Calculated properties

compound & symmetry & system & experiment & theory & remark & result \\
\hline
SbTeSe4 & C2 & - & - & optPBE-vdW & - & density of states within about 0.4 eV of the Fermi energy 0.361 states/eV per atom \\
MoSn2 & P6222 & - & - & DFT-r2SCAN & - & density of states within about 0.4 eV of the Fermi energy 0.440 states/eV per atom \\
Sn9Si2C & P3m1 & [1-100] axis strained uniaxially by -0.8% & - & DFT-r2SCAN & - & density of states within about 0.4 eV of the Fermi energy 0.185 states/eV per atom; strain energy 0.514 meV per atom; σ (uniaxial, tension positive) -0.606 GPa \\
Mn13Co2 & C2/m & P = 7.5 GPa & - & DFT (LDA) & - & density of states within about 0.4 eV of the Fermi energy 1.447 states/eV per atom; largest local magnetic moment (spin contribution) 0.110 μ_B \\
AuSn2Sb3 & Cm & Cm order & - & DFT-r2SCAN & - & density of states within about 0.4 eV of the Fermi energy 0.254 states/eV per atom; total-energy difference E − E(ordered Cc) 16.75 meV per atom \\
USb2 & P4/nmm & +1.5% strain along [100], no Poisson relaxation & unstrained USb2 (P4/nmm): ordered moment 1.88 μB (for U) & DFT-PBEsol & - & density of states within about 0.4 eV of the Fermi energy 2.175 states/eV per atom; largest local magnetic moment (spin contribution) 1.849 μ_B; strain energy 2.350 meV per atom; σ (uniaxial, tension positive) 1.814 GPa \\
TaNbCN & C2 & - & - & MS-PBEl & - & density of states within about 0.4 eV of the Fermi energy 0.298 states/eV per atom \\
BaCaIn2Bi4 & Imma & lattice fixed to that of BaCaMg2Bi4 & - & DFT-PBEsol & doubtful & density of states within about 0.4 eV of the Fermi energy 0.624 states/eV per atom \\
TiMnCo4Sn2 & P4/nmm & - & - & AM05 & - & density of states within about 0.4 eV of the Fermi energy 0.562 states/eV per atom; spin polarization ratio near the Fermi energy 13.41 %; largest local magnetic moment (spin contribution) 3.256 μ_B \\
AgZr3C2 & P63/mmc & - & - & DFT-PBEsol & - & density of states within about 0.4 eV of the Fermi energy 0.550 states/eV per atom \\
Mo3Ni2AgAl15 & Cm & - & - & DFT (LDA) & - & density of states within about 0.4 eV of the Fermi energy 0.502 states/eV per atom \\
NpIr2 & R-3m & - & NpIr2 (cubic Laves phase (MgCu2 type), Fd-3m): ordered moment 0.6 μB (for Np, neutron diffraction or Mössbauer) & DFT-r2SCAN & - & density of states within about 0.4 eV of the Fermi energy 1.109 states/eV per atom; largest local magnetic moment (spin contribution) 3.533 μ_B \\
Hf3TiBi2As2 & P-3m1 & ordered P-3m1 structure with 0% unlike-atom pairs & - & WC & - & density of states within about 0.4 eV of the Fermi energy 0.372 states/eV per atom \\
MnPdTe & R3m & - & - & DFT (LDA) & - & density of states within about 0.4 eV of the Fermi energy 0.378 states/eV per atom; largest local magnetic moment (spin contribution) 3.906 μ_B \\
CaPd6Bi & Amm2 & - & - & DFT-HSE06 & - & density of states within about 0.4 eV of the Fermi energy 0.256 states/eV per atom \\
CoPt4Ge3 & I4/mmm & - & - & BLYP & - & density of states within about 0.4 eV of the Fermi energy 0.597 states/eV per atom; largest local magnetic moment (spin contribution) 1.461 μ_B \\